compound & space group & case & theory & remark & result & experiment \\
\hline
Sc-Hf-Rh compound Sc2HfRh2 & P-3m1 & - & r2SCAN & - & density of states within about 0.2 eV of the Fermi level 0.593 states/eV per atom & - \\
gold silver chloride AuAgCl6 & P312 & - & PBEsol & - & volume 22.7 Å³ per atom & - \\
barium strontium ruthenium oxide Ba2SrRuO6 & I4/m & - & r2SCAN+D3(BJ) & not the ground state & calculated band gap 0.00 eV & - \\
Rh-Pt compound RhPt3 & P4/mmm & - & r2SCAN & - & bulk modulus 275 GPa & - \\
K2Zn2AsSb & P-6m2 & - & PET-OMat-S (machine-learned potential) & - & shear modulus (Hill average) 19.30 GPa; Young's modulus (Hill average) 46.64 GPa; elastic constant C11 82.61 GPa; elastic constant C12 21.33 GPa; elastic constant C13 6.28 GPa; elastic constant C33 34.15 GPa & - \\
Ga2Al2TeS3Se2 & P1 & - & MACE-MPA-0 (machine-learned potential) & - & shear modulus (Hill average) 18.94 GPa; Young's modulus (Hill average) 46.79 GPa; highest zone-centre vibration of the computed cell 451.6 cm⁻¹; energy of mixing from GaAlS2Se and GaAlTe2Se in the Cm structure 18.18 meV/atom; Poisson's ratio (Hill average) 0.235; longitudinal speed of sound in a polycrystal 3.845 km/s & - \\
tin zirconium selenide SnZrSe4 & I-4 & - & r2SCAN & - & formation energy -0.78 eV per atom & - \\
CdPSeTe2 & C2/m & - & TASK & - & electron effective mass 0.45 electron masses & - \\
Sr-Ca-Au compound SrCaAu2 & Fm-3m & - & optPBE-vdW & - & density of states within about 0.2 eV of the Fermi level 0.728 states/eV per atom; mean Fermi velocity 6.210 10⁵ m/s & - \\
barium palladium oxide Ba3PdO4 & I4/mmm & - & r2SCAN & doubtful & electron effective mass 0.58 electron masses & - \\
molybdenum chloride MoCl6 & P-31m & P = 1.5 GPa & HSE06+D3 & - & lowest optical phonon at the zone centre (negative if imaginary) 73.10 cm⁻¹ & - \\
strontium ruthenium cadmium oxide Sr2RuCdO6 & C2/m & - & HSE06 & - & volume 13.4 Å³ per atom & - \\
tetragonal germania & - & (110) biaxial strain, ε = -0.75% & WC & - & calculated smallest direct gap 1.898 eV & unstrained GeO2 (rutile, P42/mnm): band gap = 4.6 eV \\
arsenic monoselenide (AsSe) & R-3m & - & HSE06 & - & density of states within about 0.4 eV of the Fermi level 0.589 states/eV per atom & - \\
platinum selenide PtSe & P42/mmc & - & PET-OMAD-S (machine-learned potential) & - & elastic constant C44 12.64 GPa; Poisson's ratio (Hill average) 0.419; longitudinal speed of sound in a polycrystal 3.482 km/s; transverse speed of sound in a polycrystal 1.299 km/s; elastic Debye temperature 158.3 K & - \\
BeAgVO4 & I-4 & - & LDA & - & lowest optical phonon at the zone centre (negative if imaginary) 77.24 cm⁻¹; mean electronic relative permittivity 4.839; long-wavelength refractive index (mean over directions) 2.200; birefringence (extraordinary less ordinary index) -0.318 & - \\
calcium gold phosphide CaAu4P2 & R-3m & - & r2SCAN+SOC & - & density of states within about 0.2 eV of the Fermi level 0.175 states/eV per atom & - \\
Pb3SeTe2 & Immm & - & TPSS & - & calculated band gap 0.62 eV & - \\
Ta-W-Co compound Ta3WCo2 & Fmm2 & - & PET-OMat-S (machine-learned potential) & - & volume 15.2 Å³ per atom & - \\
magnesium zinc oxide MgZn5O6 & P31m & - & r2SCAN & - & lowest optical phonon at the zone centre (negative if imaginary) 100.2 cm⁻¹; mean lattice thermal conductivity at 300 K 29.91 W/(m K); lattice thermal conductivity across the c axis at 300 K 28.45 W/(m K); lattice thermal conductivity along the c axis at 300 K 32.85 W/(m K); mean lattice thermal conductivity at 300 K with a single isotope of each element 32.33 W/(m K) & - \\
copper zinc telluride CuZn3Te4 & P-43m & - & PBEsol & - & volume 26.8 Å³ per atom & - \\
Bi4TeSO12 & C222 & - & HSE06 & - & calculated band gap 3.30 eV & - \\
calcium metatantalate (CaTa2O6) & P4/mmm & - & r2SCAN & - & formation energy -3.24 eV per atom & - \\
hafnium zirconium germanide HfZrGe2 & R-3m & - & PET-MAD-S 1.6 (machine-learned potential) & - & formation energy -0.71 eV per atom & - \\
BaGeP2S8 & C2/m & - & HSE06 & - & volume 23.7 Å³ per atom & - \\
In3NPSb & Cm & - & PET-OMAD-S (machine-learned potential) & - & volume 24.4 Å³ per atom & - \\
ZnGaAsS & R3m & - & PBEsol & - & formation energy -0.53 eV per atom & - \\
laurite (ruthenium disulfide) & - & P = 3 GPa & LDA & - & volume 14.1 Å³ per atom & RuS2 (Pa-3) at ambient pressure: volume = 14.72 Å³/atom (diffraction) \\
Ba2STe & R-3m & - & r2SCAN & - & lattice constant a 4.751 Å; lattice constant c 23.45 Å; density 4.720 g/cm³; mean distance to the nearest neighbour 3.319 Å & - \\
silver aluminum gallium oxide Ag2AlGaO4 & P-6m2 & (2+2) SL & DD-PBE0 & - & calculated band gap 2.34 eV & - \\
Sr-Ag-Zn-Al compound SrAgZn2Al & Imm2 & - & r2SCAN & - & density of states within about 0.2 eV of the Fermi level 0.487 states/eV per atom; Drude plasma energy (mean over directions) 5.802 eV; resistivity times mean free path, ρλ (mean over directions) 11.64 10⁻¹⁶ Ω m² & - \\
strontium silver magnesium phosphide Sr3Ag2Mg2P4 & P-3m1 & - & PET-OMat-S (machine-learned potential) & - & bulk modulus 55 GPa & - \\